DFT results

| Formula | Space group | System | observed | Functional | Remark | Highest phonon wavenumber at q = 0 (without LO–TO splitting) [1/cm] |
|---|---|---|---|---|---|---|
| Mg2YCP | P4mm, No. 99 | - | - | PET-OMAD-S (machine-learned potential) | without LO-TO splitting | 667 |
| Cd2HgS2Se | Imm2, No. 44 | - | - | PET-OMAD-S (machine-learned potential) | without LO-TO splitting | 269 |
| Sc2Pt8GaSb | R3m, No. 160 | - | - | MACE-MPA-0 (machine-learned potential) | without LO-TO splitting | 243 |
| TiSiC2 | P63mc | +3% biaxial strain in the (0001) plane | - | DFT-LDA | without LO-TO splitting | 791 |
| Sm2NbVO8 | I-4, No. 82 | - | - | SevenNet-0 (machine-learned potential) | without LO-TO splitting | 785 |
| GaAlAsBi | Pmm2, No. 25 | - | - | DFT (PBE) | without LO-TO splitting | 308 |
| Na4MgTe2Cl2 | I4/mmm, No. 139 | uniaxial [110] strain of -2.25% | - | DFT (PBE) | without LO-TO splitting | 281 |
| paraelectric LiTaO3 | - | uniaxial [1-100] strain of -2.25% | - | SevenNet-l3i5 (machine-learned potential) | without LO-TO splitting | 891 |
| ordered In0.5Al0.25Ga0.25Sb | Pm, No. 6 | - | - | PET-OMat-S (machine-learned potential) | without LO-TO splitting | 285 |
| Rb2SrPbBr6 | P21/c | - | - | PET-OMat-S (machine-learned potential) | without LO-TO splitting | 140 |
| MgGaCH | P4/mmm, No. 123 | - | - | SevenNet-l3i5 (machine-learned potential) | without LO-TO splitting | 630 |
| LiBGeO4 | I-4 | -1.2% biaxial strain in the (001) plane | - | DFT (PBEsol) | without LO-TO splitting | 925 |
| B3 AlAs | - | (001)-plane biaxial strain: -2% | unstrained AlAs (zinc blende, F-43m): highest zone-centre phonon 363 cm⁻¹ (Raman) | PET-OMat-S (machine-learned potential) | without LO-TO splitting | 359 |
| MnFe2Pt4Ni5 | Pmmm, No. 47 | - | - | SevenNet-l3i5 (machine-learned potential) | without LO-TO splitting | 236 |
| InTaS2Se2 | Pm, No. 6 | (100)-plane biaxial strain: +1% | - | PET-MAD-S 1.6+D3(BJ) (machine-learned potential) | without LO-TO splitting | 333 |
| C | R-3m, No. 166 | (0001)-plane biaxial strain: +0.8% | unstrained C (diamond, Fd-3m): highest zone-centre phonon 1332 cm⁻¹ (single crystal, Raman) | GFN1-xTB (tight binding) | without LO-TO splitting | 1454 |
| inverse perovskite Ti3InN | - | uniaxial [110] strain of +1.5% | - | vdW-DF-cx | without LO-TO splitting | 618 |
| In2ScLaO6 | P-6m2, No. 187 | - | - | DFT (PBEsol) | without LO-TO splitting | 598 |
| InGaAlN3 | P3m1 | +1.5% biaxial strain in the (11-20) plane, other dimensions held | - | DFT (PBE) | without LO-TO splitting | 598 |
| MgGePb2N4 | I-4 | - | - | PET-MAD-S 1.6 (machine-learned potential) | without LO-TO splitting | 692 |
| Rb2SiF6 | Fm-3m, No. 225 | +1% strain along [111], no Poisson relaxation | unstrained Rb2SiF6 (Fm-3m): highest zone-centre phonon 732 cm⁻¹ (powder, infrared absorption in Nujol mull) | DFT (PBEsol) | without LO-TO splitting | 713 |
| InTe | P6_3/mmc, No. 194 | - | - | revPBE+D3(BJ) | without LO-TO splitting | 212 |
| MgNiO2 | R-3m, No. 166 | - | - | DFT (PBEsol) | without LO-TO splitting | 531 |
| CuS | P4_2/mmc, No. 131 | - | CuS (P63/mmc): highest zone-centre phonon 475 cm⁻¹ (film, Raman spectroscopy) | MACE-MPA-0 (machine-learned potential) | without LO-TO splitting | 303 |
| wurtzite Si0.5Ge0.5 | P6_3mc, No. 186 | (11-20)-plane biaxial strain: +2.4% | Si0.5Ge0.5 (diamond-type random alloy, Fd-3m): highest zone-centre phonon 490 cm⁻¹ (film, 300 K, Raman scattering) | PET-OMAD-S (machine-learned potential) | without LO-TO splitting | 389 |
| PbCaZr2O6 | P4/mmm, No. 123 | - | - | SevenNet-l3i5 (machine-learned potential) | without LO-TO splitting | 803 |
| CsI | Fm-3m, No. 225 | (001)-plane biaxial strain: +1.5% | unstrained CsI (Pm-3m): highest zone-centre phonon 63.71 cm⁻¹ (measured phonon dispersion) | DFT (PBEsol) | without LO-TO splitting | 65 |
| AgZrS2 | R3m | - | - | DFT (PBE) | without LO-TO splitting | 306 |
| Hg2SSe | P3m1 | -2.25% biaxial strain in the (0001) plane | - | DFT (PBEsol) | without LO-TO splitting | 255 |
| VC2 | P6/mmm, No. 191 | at the lattice parameters of VB2 | - | MACE-MPA-0 (machine-learned potential) | without LO-TO splitting | 271 |
| NbAs | P6_3/mmc, No. 194 | - | NbAs (body-centred tetragonal, non-centrosymmetric (C4v), I41md): highest zone-centre phonon 275 cm⁻¹ (single crystal, 300 K, Raman spectroscopy) | PET-OMAD-S (machine-learned potential) | without LO-TO splitting | 252 |
| ordered HfSiSe0.5S0.5 | P4mm, No. 99 | - | - | SCAN | without LO-TO splitting | 340 |